Compound	Symmetry	Case	Functional	Remark	Result	experiment
Sr3VRuO7	I4mm	-	PBE+U	-	largest local magnetic moment (spin contribution) 0.970 μ_B	-
zinc-blende aluminium arsenide	F-43m	(001) in-plane biaxial strain of +1.5%	HSE06@PBE	-	calculated E_gap 1.92 eV	unstrained AlAs (F-43m): band gap 2.16 eV
orthorhombic AlInAsSb	Pmm2	-	HSE	-	calculated E_gap 0.90 eV	-
tetragonal Cs2SbCl6	I41/amd	(100) in-plane biaxial strain of -4.5%	GGA-PBEsol	doubtful	d_max from Cs to its first coordination shell 3.708 Å	-